Calculated properties

1. sodium scandium iridium oxide Na3ScIr2O9 (P-3m1, No. 164): r2SCAN meta-GGA volume 11.8 Å³/atom
2. Re-Be compound ReBe3 (P6_3/mmc, No. 194): DFT (PBE) volume 9.7 Å³/atom
3. AgI2(AsF6) (P2/m, No. 10): DFT (PBEsol) volume 21.2 Å³/atom
4. niobium copper phosphide Nb5CuP3 (Amm2, No. 38): r2SCAN meta-GGA volume 15.1 Å³/atom
5. tantalum vanadium nitride Ta4VN5 (P6_3/mmc, No. 194): r2SCAN meta-GGA volume 10.4 Å³/atom
6. Pd5As (C2/m): DFT (PBE) volume 15.5 Å³/atom; vs observed: Pd5As (C2): volume = 14.81 Å³/atom (diffraction)
7. calcium copper gallium phosphide CaCuGaP2 (P3m1, No. 156): r²SCAN+rVV10 volume 18.6 Å³/atom
8. Zr-Ni-Pd-Al compound Zr3NiPd2Al3 (P-62m, No. 189): r2SCAN meta-GGA volume 17.1 Å³/atom
9. IrOF4 (I4/m, No. 87): r²SCAN+rVV10 volume 12.3 Å³/atom
10. Cu3BS3 (Cmc2_1, No. 36): r²SCANh volume 14.5 Å³/atom
11. cesium lutetium oxide CsLuO2 (R-3m, No. 166): r2SCAN meta-GGA volume 17.8 Å³/atom
12. ordered Ba0.75Sr0.25B2O4 (P2, No. 3): r²SCAN+rVV10 volume 13.4 Å³/atom
13. PdTeSe4 (P-1, No. 2): r²SCAN+rVV10 volume 25.0 Å³/atom
14. Ce-Zn-Sn compound CeZnSn (P-6m2, No. 187): r2SCAN meta-GGA volume 25.6 Å³/atom
15. strontium bismuth iodide Sr2BiI (R-3m, No. 166): DFT (PBE) volume 42.0 Å³/atom
16. scandium platinum arsenide ScPtAs (F-43m, No. 216): r2SCAN meta-GGA volume 19.2 Å³/atom
17. LaCu4Ga2 (I4/mmm): r2SCAN meta-GGA volume 15.6 Å³/atom
18. cerium beryllium nitride CeBeN2 (I-42d, No. 122): r2SCAN meta-GGA volume 11.2 Å³/atom
19. Os-Ir-Cu compound Os3Ir2Cu3 (P-6m2, No. 187): r2SCAN meta-GGA volume 13.4 Å³/atom
20. niobium(III) oxide (P4/m, No. 83): r2SCAN meta-GGA volume 12.1 Å³/atom
21. RbRu2GeAs (I4mm, No. 107): r2SCAN meta-GGA volume 23.2 Å³/atom
22. barium palladium fluoride BaPdF4 (I4/mcm, No. 140): DFT (PBE) volume 17.9 Å³/atom
23. cesium potassium vanadium fluoride CsKVF7 (Cmme, No. 67): r²SCAN+U volume 18.0 Å³/atom
24. SrSeS (Ima2, No. 46): r²SCAN+rVV10 volume 25.5 Å³/atom
25. hafnium vanadium silicide HfVSi (I4/mmm, No. 139): DFT (PBE) volume 16.1 Å³/atom
26. dicalcium ruthenate (Cmce, No. 64): r2SCAN meta-GGA volume 12.4 Å³/atom; vs observed: Ca2RuO4 (Pbca): volume = 12.69 Å³/atom (diffraction)
27. strontium zinc phosphide SrZn2P2 (P-3m1, No. 164): LAK volume 21.2 Å³/atom
28. CdBrF (Pmmn): r²SCAN+rVV10 volume 22.7 Å³/atom
29. Ba-Hg-Bi compound BaHgBi (P6_3/mmc, No. 194): r2SCAN meta-GGA volume 35.8 Å³/atom
30. magnesium nickel rhodium boride MgNiRh2B (P4/mbm, No. 127): r2SCAN meta-GGA volume 12.1 Å³/atom
31. Ti3SiC (Pm-3m): r2SCAN meta-GGA volume 13.9 Å³/atom
32. Sc-Ir-Zn compound Sc3Ir10Zn7 (C2/m, No. 12): r2SCAN meta-GGA volume 14.4 Å³/atom